Calculated properties

Ta3VO8 [#10], +1% equibiaxial strain in (001)
functional: DFT (PBE)
net magnetic moment μ: 0.2 Bohr magnetons per atom

Na2V3Cl8 [R-3m]
functional: DFT (PBE)
remark: not the ground state
net magnetic moment μ: 0.7 Bohr magnetons per atom

PdCo2Si3 [#99]
functional: DFT-LDA
net magnetic moment μ: 0.0 Bohr magnetons per atom

SrMn3Ni4O12 [#204]
functional: r2SCAN meta-GGA
net magnetic moment μ: 0.8 Bohr magnetons per atom

V2S5 [#65], under 1 GPa
functional: DFT-LDA
net magnetic moment μ: 0.0 Bohr magnetons per atom

MnBi [#194], +2.4% equibiaxial strain in (0001)
functional: AM05
net magnetic moment μ: 1.7 Bohr magnetons per atom
measured: unstrained MnBi (NiAs type, P63/mmc): saturation moment per atom = 1.98 μB (annealed above 200 C)

Zr2Fe3Ge [#194], FM
functional: r2SCAN meta-GGA
net magnetic moment μ: 0.7 Bohr magnetons per atom

CrTiNbN3 [#156]
functional: DFT (PBE)
remark: doubtful
net magnetic moment μ: 0.4 Bohr magnetons per atom

CoCuAl2 [#123]
functional: DFT (PBEsol)
remark: doubtful
net magnetic moment μ: 0.1 Bohr magnetons per atom

Tl2NiSnTe4 [#121]
functional: r2SCAN meta-GGA
remark: doubtful: it relaxed to a cell whose proportions differ from the given one's by over 8%
net magnetic moment μ: 0.3 Bohr magnetons per atom

face-centered cubic Er, -1.6% uniaxial deformation along [001]
functional: r2SCAN+D4
net magnetic moment μ: 2.9 Bohr magnetons per atom
measured: unstrained Er (P63/mmc): saturation moment per atom = 9 μB (observed saturation moment)

FePd [#166]
functional: WC
net magnetic moment μ: 1.6 Bohr magnetons per atom
measured: Fe0.5Pd0.5 (alloy, Fm-3m): saturation moment per atom = 1.586 μB

Ti3VO8 [#65]
functional: DFT (PBEsol)
net magnetic moment μ: 0.1 Bohr magnetons per atom

RhCo [#166]
functional: optB86b-vdW
net magnetic moment μ: 0.0 Bohr magnetons per atom

Mn6AgZnN2 [#123]
functional: SCAN
net magnetic moment μ: 1.8 Bohr magnetons per atom

Fe3NiAsP [Pmc21]
functional: DFT (PBE)
net magnetic moment μ: 0.6 Bohr magnetons per atom

Pb2NiV2O8 [P21/m]
functional: PBE+U
net magnetic moment μ: 0.0 Bohr magnetons per atom

Fe2CoPd2Ni [#38], +3% uniaxial deformation along [010]
functional: DFT (PBE)
net magnetic moment μ: 1.5 Bohr magnetons per atom

CoPS3 [C2/m]
functional: optB88-vdW
net magnetic moment μ: 0.2 Bohr magnetons per atom

FeNi [#166]
functional: DFT (PBEsol)
net magnetic moment μ: 1.5 Bohr magnetons per atom
measured: Fe0.5Ni0.5 (alloy, Fm-3m): saturation moment per atom = 1.69 μB (experimental value quoted from Swartzendruber et al.)

LiMnS2 [#12]
functional: HSE06 hybrid DFT
remark: not the ground state
net magnetic moment μ: 0.0 Bohr magnetons per atom

cubic SrVO3, -1.5% equibiaxial strain in (110)
functional: DFT (PBE)
remark: doubtful
net magnetic moment μ: 0.1 Bohr magnetons per atom

Fe3Mn6GeSi2 [P-3m1], -2.25% biaxial strain in the (0001) plane
functional: LAK
net magnetic moment μ: 1.9 Bohr magnetons per atom

Mo3ReS5Se3 [P3m1], +1.6% biaxial strain in the (0001) plane, other dimensions held
functional: PBE+D3(BJ)
net magnetic moment μ: 0.0 Bohr magnetons per atom

MnNiF4 [#65], -2.4% uniaxial deformation along [100]
functional: PBE0
net magnetic moment μ: 0.5 Bohr magnetons per atom

FeCoNi2B4 [#25]
functional: DFT (PBEsol)
net magnetic moment μ: 0.2 Bohr magnetons per atom

RuRh [Pm-3m]
functional: DFT-LDA
net magnetic moment μ: 0.0 Bohr magnetons per atom

CrSBr, sheet
functional: MS2
net magnetic moment μ: 1.0 Bohr magnetons per atom

NiCuAl [F-43m], on the lattice of RuCuAl
functional: DFT (PBEsol)
net magnetic moment μ: 0.0 Bohr magnetons per atom

FeCoB2 [Amm2]
functional: DFT (PBEsol)
net magnetic moment μ: 0.2 Bohr magnetons per atom

Sr3Ru2O7 [I4/mmm]
functional: DFT (PBEsol)
net magnetic moment μ: 0.3 Bohr magnetons per atom

VZr2N3 [#139]
functional: WC
net magnetic moment μ: 0.2 Bohr magnetons per atom